In experiments on InN (P63mc) at ambient pressure, the volume is 15.39 Å³/atom (diffraction). GFN1-xTB (tight binding) predicts that hexagonal InN (at 3 GPa) has a volume of 16.8 Å³ per atom.
r2SCAN gives Zr4WSi5 in R-3m, rhombohedral a volume of 18.8 Å³ per atom.
PBEsol gives Si7C in P-43m (-4.5% biaxial strain in the (001) plane) a volume of 16.2 Å³ per atom.
PET-OMat-S (machine-learned potential) predicts that CoNi2Al3 in P21/m has a volume of 11.9 Å³ per atom.
r2SCAN gives Mg3In2O5F2 in I4/mmm, tetragonal a volume of 13.1 Å³ per atom.
SCAN predicts that TiSiO4 in Cmmm, orthorhombic has a volume of 9.1 Å³ per atom.
MEAM (force field) gives CSi3 in R3m, rhombohedral a volume of 15.3 Å³ per atom.
PET-MAD-S 1.6+D3(BJ) (machine-learned potential) gives CdZn3S4 in P3m1, trigonal a volume of 20.6 Å³ per atom.
LDA gives InGaN2 in Cm, monoclinic a volume of 13.1 Å³ per atom.
LDA gives Mg3H4Se5 in P-3m1, trigonal (at 4 GPa) a volume of 15.8 Å³ per atom.
PET-OMat-S (machine-learned potential) predicts that Ag2Al3 in P-3m1 (-1.5% uniaxial strain along [0001]) has a volume of 18.2 Å³ per atom.
vdW-DF gives KAgCl2 in P4/mmm, tetragonal a volume of 28.4 Å³ per atom.
r2SCAN gives Ga2Al3P4As in Imm2, orthorhombic a volume of 20.9 Å³ per atom.
PBE predicts that In2PAs in P3m1, trigonal has a volume of 28.0 Å³ per atom.
Experimentally, KMgF3 (Pm-3m) has a volume of 12.67 Å³/atom (diffraction). PBE+D4 predicts that perovskite KMgF3 in Pm-3m has a volume of 13.4 Å³ per atom.
PET-OMAD-S+D3(BJ) (machine-learned potential) gives WMoS2Se2 in P-6m2, hexagonal (-4.5% biaxial strain parallel to (0001)) a volume of 16.4 Å³ per atom.